Calculations on YCuS2 (space group R-3m) with DFT-HSE06 yield a calculated minimum direct band gap of 3.703 eV.
With DFT-HSE06, we obtain for YBS3 (space group C2/m, No. 12) (+1.5% biaxial strain in the (001) plane) a calculated minimum direct band gap of 2.544 eV, a strain energy per atom of 3.546 meV per atom and an average in-plane normal stress (+ tensile, − compressive) of 2.090 GPa.
With DFT (LDA), we obtain for Sc2AsPSe8 (space group P1, No. 1) (remark: doubtful: the gap is so narrow that the bands may be crossed or inverted) a calculated minimum direct band gap of 0.221 eV.
Calculations on CsRbZnSe (space group F-43m, No. 216) with DFT-PBEsol yield a calculated minimum direct band gap of 1.899 eV.
With DFT-HSE06, we obtain for Ba4N2HI (space group R-3m, No. 166) (+0.75% uniaxial strain along [0001]) a calculated minimum direct band gap of 2.087 eV.
Calculations on RbAu2PS4 (space group I222, No. 23) (on the lattice of RbAu2PSe4) with HISS+SOC yield a calculated minimum direct band gap of 3.401 eV.
With DSH+SOC, we obtain for Ga5AlN6 (space group P3m1) a calculated minimum direct band gap of 3.787 eV.
Calculations on Hf2PtNiGe2 (space group R3m, No. 160) (on the lattice of Ti2PtNiGe2) with DFT-HSE06 yield a calculated minimum direct band gap of 1.845 eV.
Calculations on Rb2Te5 (space group C2/m) with TPSSh yield a calculated minimum direct band gap of 1.187 eV.
With PBEsol+D3, we obtain for stannic sulfide (space group Fd-3m, No. 227) a calculated minimum direct band gap of 1.247 eV. Experimentally, SnS2 (CdI2 type, P-3m1) has a smallest direct gap of 2.88 eV (single crystal, forbidden direct transitions, optical absorption).
With DSH, we obtain for Ga2NP (space group P-4m2, No. 115) a calculated minimum direct band gap of 1.508 eV.
Calculations on RbIO3 (space group Pmn21) with DFT-HSE06 yield a calculated minimum direct band gap of 4.112 eV. Experiment gives RbIO3 (R3m) an optical gap of 4.0 eV (at an unstated temperature).